| formula | symmetry | case | functional | remark | result | experimental value |
|---|---|---|---|---|---|---|
| Ru2CuAl3 | P4/mmm | - | GGA-PBEsol | doubtful | electron-phonon coupling constant λ 0.201 | - |
| Al₂PdLi | No. 225 | - | GGA-PBEsol | - | electron-phonon coupling constant λ 0.271; electrons' mean free path at 300 K 19.56 nm | - |
| SrCaZnGa | F-43m | on the lattice of SrCaMgGa | GGA-PBEsol | - | electron-phonon coupling constant λ 0.673; electrons' mean free path at 300 K 3.998 nm | - |
| Ir₂TaTi₃ | No. 65 | - | r²SCAN | - | electron-phonon coupling constant λ 0.444; electrons' mean free path at 300 K 9.011 nm | - |
| Ti₃HfCN₃ | No. 221 | - | r²SCAN | - | electron-phonon coupling constant λ 0.602; electrons' mean free path at 300 K 4.840 nm | - |
| AgPtY₂ | No. 225 | - | GGA-PBEsol | doubtful: two programs disagree under PBEsol | electron-phonon coupling constant λ 0.469 | - |
| In₂La | No. 227 | - | r²SCAN | - | electron-phonon coupling constant λ 0.728; electrons' mean free path at 300 K 6.126 nm | - |
| BaCaCuAg | Amm2 | on the lattice of BaCaAuAg | GGA-PBEsol | - | electron-phonon coupling constant λ 0.307; electrons' mean free path at 300 K 7.629 nm | - |
| Rh₂Pt | No. 63 | - | r²SCAN | - | electron-phonon coupling constant λ 0.745; electrons' mean free path at 300 K 2.896 nm | - |
| SnNi₄Lu | No. 216 | - | r²SCAN | - | electron-phonon coupling constant λ 0.263; electrons' mean free path at 300 K 4.234 nm | - |
| Hf2TaNbC4 | P2/m | on the lattice of Ti2TaNbC4 | GGA-PBEsol | - | electron-phonon coupling constant λ 0.432; electrons' mean free path at 300 K 9.435 nm | - |
| TiNbGe₂ | No. 10 | - | r²SCAN | - | electron-phonon coupling constant λ 0.633; electrons' mean free path at 300 K 4.253 nm | - |
| ZnNiLu₂ | No. 225 | - | r²SCAN | doubtful: two programs disagree under PBEsol | electron-phonon coupling constant λ 0.361 | - |
| Nb₂TaTi | No. 47 | using the TiTaW₂ cell parameters | GGA-PBEsol | - | electron-phonon coupling constant λ 1.375; electrons' mean free path at 300 K 2.069 nm | - |
| LaYSi₂ | No. 26 | using the CaLaSi₂ cell parameters | GGA-PBEsol | - | electron-phonon coupling constant λ 0.343; electrons' mean free path at 300 K 4.258 nm | - |
| MoZrN | No. 129 | uniaxial strain ∥ [110]: -1% | r²SCAN | - | electron-phonon coupling constant λ 0.484; electrons' mean free path at 300 K 7.480 nm | - |
| Cu₅Ca | No. 216 | using the LaCu₅ cell parameters | GGA-PBEsol | - | electron-phonon coupling constant λ 0.479; electrons' mean free path at 300 K 6.302 nm | - |
| PtNiAl2 | Fm-3m | - | r²SCAN | - | electron-phonon coupling constant λ 0.558; electrons' mean free path at 300 K 13.46 nm | - |
| AuAg3In2 | Pm | - | r²SCAN | - | electron-phonon coupling constant λ 0.431; electrons' mean free path at 300 K 11.55 nm | - |
| Al₆Pt | No. 12 | - | r²SCAN | - | electron-phonon coupling constant λ 0.417; electrons' mean free path at 300 K 13.42 nm | - |
| LaPt3 | Pm-3m | - | r²SCAN | - | electron-phonon coupling constant λ 0.261; electrons' mean free path at 300 K 12.10 nm | - |
| rock-salt ZrN | Fm-3m | -1.6% biaxial strain in the (110) plane | GGA-PBEsol | - | electron-phonon coupling constant λ 0.663; electrons' mean free path at 300 K 6.533 nm | unstrained ZrN (Fm-3m): electron–phonon coupling constant = 0.627 (by McMillan's formula from the critical temperature) |
| MgSrBa | No. 216 | using the BaSrIn cell parameters | GGA-PBEsol | doubtful: two programs disagree under PBEsol | electron-phonon coupling constant λ 0.538 | - |
| NbTaCN | No. 44 | using the TaMoCN cell parameters | GGA-PBEsol | - | electron-phonon coupling constant λ 0.728; electrons' mean free path at 300 K 3.531 nm | - |
| Sc3AlO | Pmmm | on the lattice of Sc3InO | r²SCAN | - | electron-phonon coupling constant λ 0.336; electrons' mean free path at 300 K 5.203 nm | - |
| Re₄ZrHf | No. 216 | - | GGA-PBEsol | doubtful | electron-phonon coupling constant λ 1.435; electrons' mean free path at 300 K 1.470 nm | - |
| La2Ag3In | Cm | - | r²SCAN | - | electron-phonon coupling constant λ 0.501; electrons' mean free path at 300 K 3.692 nm | - |
| CuCa₂Si | No. 38 | - | r²SCAN | - | electron-phonon coupling constant λ 0.258; electrons' mean free path at 300 K 8.486 nm | - |
| AgAl | No. 59 | - | GGA-PBEsol | - | electron-phonon coupling constant λ 0.251; electrons' mean free path at 300 K 21.19 nm | - |
| Zr₂CN | No. 59 | using the Nb₂CN cell parameters | GGA-PBEsol | - | electron-phonon coupling constant λ 0.324; electrons' mean free path at 300 K 15.63 nm | - |
| Cd₅Pt | No. 187 | - | GGA-PBEsol | doubtful | electron-phonon coupling constant λ 0.578 | - |
| Sr₂Si₃Ge | No. 25 | - | GGA-PBEsol | - | electron-phonon coupling constant λ 0.962; electrons' mean free path at 300 K 3.956 nm | - |